Calculated properties

crystal & space group & case & theory & result & observed \\
\hline
O5 Ta2(010) surface & Cmmm & 19.7 Å slab & vdW-DF2 & calculated minimum direct band gap 1.735 eV & bulk O5 Ta2 (Amm2): band gap 4.0 eV (powder, diffuse reflectance) \\
As1 Ga3 P1 Sb1(112̄0) surface & P3m1 & 6.2 Å slab & PBE & calculated E_gap 0.4 eV & - \\